Simulation summary

At the HSE06 hybrid DFT level, SiSe2 (P41212) (remark: doubtful) shows an energy of formation of -0.09 eV/atom. Experimentally, SiSe2 (Ibam) has a formation enthalpy of -180 kJ/mol, or -0.61 eV/atom (298 K, thermochemical tables). At the PET-OMat-S (machine-learned potential) level, Al<sub>4</sub>N<sub>3</sub>P (Pm, #6) shows an energy of formation of -1.02 eV/atom. At the HSE06 hybrid DFT level, GeSn2Te3 (P-3m1) shows a computed band gap of 0.30 eV. At the HSE06 hybrid DFT level, BeCd2O3 (Imm2) shows a computed smallest direct gap of 1.952 eV and a hole mass (harmonic mean over directions) of 0.715 m_e.